Computed values

Calculations on BiAlO3 [Pmm2, orthorhombic] (pressure: 6 GPa) with MACE-MPA-0 (machine-learned potential) yield a volume per atom of 12.2 Å³/atom. Calculations on TiO2 [Fm-3m, cubic] (lattice parameters set to ZrO2 values) with PBEsol yield an average nearest-neighbor distance of 2.191 Å and a mean distance d_avg of the 8 nearest atoms from the Ti site of 2.191 Å. With Tersoff (force field), we obtain for SiGe [P-6m2, hexagonal] (pressure: 1.5 GPa) a volume per atom of 20.9 Å³/atom. With PBEsol, we obtain for Cu2InGaSe4 [I-4, tetragonal] a unit cell dimension a of 5.675 Å, a lattice parameter c of 11.38 Å, a crystal density of 5.688 g/cm^3, an average nearest-neighbor distance of 2.426 Å, a smallest first-neighbour distance of gallium of 2.454 Å and a maximum first-shell bond length around gallium of 2.454 Å. With PBE, we obtain for scheelite-type NaO4I (pressure: 6 GPa) a ΔV/V of -14.01 %. Calculations on fluorite-type SnO2 [Fm-3m] with LDA yield a volume per atom of 10.7 Å³/atom. When SnO2 (P42/mnm) is measured, the volume is 11.92 Å³/atom (diffraction). Calculations on HfRhGe [P-62m] with r2SCAN yield a volume per atom of 16.2 Å³/atom. Calculations on IrNi3Ge2Si2 [Pm, monoclinic] (pressure: 3 GPa) with PBEsol yield an electronic density of states near the Fermi level (within about 0.2 eV) of 0.288 states/eV per atom. Calculations on NbWMo2S8 [P3m1, trigonal] (+1.5% isotropic strain within the (0001) plane) with GFN1-xTB (tight binding) yield a strain energy Es of 4.669 meV atom⁻¹ and an average in-plane stress (σxx + σyy)/2 (tensile > 0) of 2.728 GPa. Calculations on YAlN2 [P3m1] with PBE yield an electron effective mass of 0.30 m₀. With PBEsol, we obtain for Pt2Si [P-62m, hexagonal] a volume per atom of 14.4 Å³/atom. In the lab, Pt2Si (I4/mmm) shows a volume of 15.49 Å³/atom (diffraction). With GFN1-xTB (tight binding), we obtain for face-centered cubic Cu a volume per atom of 14.0 Å³/atom. Experiment gives it a volume of 11.79 Å³/atom (293 K, diffraction). Calculations on Gd2Pd2Ge [Fdd2, orthorhombic] with PBE+U yield a net magnetization of 3.03 μB per atom. With PBEsol, we obtain for Co5Ag2Cu [P3m1, trigonal] (under biaxial strain of -2.25% in the (0001) plane, other dimensions fixed) an electronic density of states near the Fermi level (within about 0.2 eV) of 0.797 states/eV per atom, a degree of spin polarisation around EF of -59.13 %, a maximum site-projected spin moment of 1.607 μB, a strain energy Es of 19.90 meV atom⁻¹ and an average in-plane stress (σxx + σyy)/2 (tensile > 0) of -12.28 GPa. Calculations on C40 CrSi2 [P6222, hexagonal] with GW (G₀W₀@PBE) yield a computed minimum direct energy gap of 0.677 eV. Measurements on CrSi2 (P6222) find a smallest direct gap of 0.67 eV (optical absorption). Calculations on Cd3SSeTe [P3m1, trigonal] (+3% isotropic strain within the (0001) plane) with r2SCAN yield a unit cell dimension a of 4.507 Å, a lattice parameter c of 10.48 Å, a crystal density of 5.189 g/cm^3, an average nearest-neighbor distance of 2.657 Å, a smallest first-neighbour distance of selenium of 2.665 Å and a maximum first-shell bond length around selenium of 2.712 Å.